DFT results

Formula & Space group & Case & experimental value & Functional & Result \\
\hline
zinc aluminum oxide ZnAl5O8 & No. 216 & - & - & DFT-PBEsol & G-modulus 70 GPa; Young's modulus 188 GPa \\
cubic Mg2Ge & - & - & thermal conductivity 6.6 W/(m K) (300 K) & Boltzmann equation in the hybrid HSE06 & off-diagonal share of the lattice thermal conductivity at 300 K in an HSE06 BTE calculation 2.14 %; max/min LTC anisotropy at 300 K (DFT-HSE06 + BTE) 1.00; κ_L along the lowest-κ direction at 300 K (HSE06, BTE) 9.50 W/mK; mode-averaged relative phonon linewidth ⟨Γ/ω⟩ (HSE06 + BTE, 300 K) 1.24 %; HSE06-BTE ⟨κ_l⟩ at 300 K 9.50 W/mK; HSE06 mean lattice thermal conductivity κ_lat at 300 K including boundary scattering in 20 nm grains 4.73 W/mK \\
ThOTe & No. 129 & gap: own, wavelength: 589, thickness: 500 & - & r2SCAN with independent particles and HSEsol's gap, at long wavelengths & independent-particle refractive index in the long-wavelength limit 3.13; long-wavelength birefringence in the independent-particle approximation 0.207 \\
Ag2SiTe2Se & Cmc21 & - & - & HSE06 with spin-orbit coupling where it matters, over all directions & conduction-band effective mass 0.16 m_e \\